| Compound | Space group | Case | measured | Method | Result |
|---|---|---|---|---|---|
| 2H-zinc monoselenide | - | - | volume 22.39 Å³/atom (diffraction) | DFT (PBEsol) | volume 22.3 Å^3/atom |
| Ti4C2SbTe | P-6m2 | - | - | DFT (r2SCAN) | ρ_calc 6.422 g/cm^3; mean NN distance 2.349 Å; cell parameter a 3.299 Å; c-axis lattice parameter 12.75 Å; ⟨dNN⟩ (Ti site, 3-fold coordination) 2.181 Å |
| HfZrNbN2 | R3m | - | - | PET-OMAD-S (machine-learned potential) | lowest optical phonon frequency at Γ (imaginary shown as negative) 90.63 cm⁻¹ |
| Nb3Ge5As | C2 | - | - | DFT (r2SCAN) | lowest optical phonon frequency at Γ (imaginary shown as negative) 109.5 cm⁻¹ |
| tetragonal Hf3CB2 | I4/mmm, tetragonal | - | - | rSCAN | E_f -0.71 eV atom⁻¹ |
| Ti2SiGe | Pm | - | - | HSE12s | mean density of states in a window of roughly ±0.4 eV centred on EF 0.344 states/eV per atom; TiSi–TiGe mixing energy (Cmcm endmembers as reference) 11.86 meV atom⁻¹ |
| monoclinic Hf2PtSe3STe2 | Cm, monoclinic | (001) plane strained biaxially by +3% | - | r2SCAN+D3(BJ) | lowest optical phonon frequency at Γ (imaginary shown as negative) 46.86 cm⁻¹ |
| rhombohedral FrKI2 | R-3m, rhombohedral | - | - | DFT (r2SCAN) | low-frequency dielectric constant 5.3 |
| monoclinic CsLiMgS2 | C2/m, monoclinic | - | - | r2SCAN+rVV10 | electron effective mass 0.38 mₑ |
| CdSbP | P3m1 | - | - | rVV10 | elastic stiffness constant C33 55.37 GPa; elastic stiffness constant C44 18.33 GPa; polycrystalline Poisson's ratio ν (Hill average) 0.300; longitudinal acoustic velocity (polycrystalline average) 3.257 km s⁻¹; shear sound speed (polycrystalline) 1.741 km s⁻¹; Debye temperature derived from elastic moduli 198.4 K |
| orthorhombic SrAgAl2Si | Imm2, orthorhombic | - | - | SG4 | volume 20.2 Å^3/atom |
| Ti2Cr | Cmcm | -1% biaxial strain in the (001) plane | - | DFT (r2SCAN) | lowest optical phonon frequency at Γ (imaginary shown as negative) 118.0 cm⁻¹ |
| delafossite silver aluminium oxide | R-3m, rhombohedral | at a pressure of 1.5 GPa | - | PET-OMat-S (machine-learned potential) | isotropic average of the lattice thermal conductivity tensor at 300 K 37.69 W/(m·K); κ_lat ⊥ c at 300 K 39.82 W/(m·K); lattice contribution to the c-axis thermal conductivity at 300 K 33.44 W/(m·K); orientation-averaged phonon thermal conductivity at 300 K for isotopically pure material 38.20 W/(m·K) |
| CaCu2Si2N | I4/mmm | - | - | DFT (PBEsol) | E_f -0.52 eV atom⁻¹ |
| SrSnO3 | R-3 | - | SrSnO3 (Pnma): volume 13.07 Å³/atom (diffraction) | HSEsol+SOC | volume 14.3 Å^3/atom |
| monoclinic LiCuGa2Se2S2 | C2, monoclinic | - | - | rev-vdW-DF2 | volume 21.2 Å^3/atom |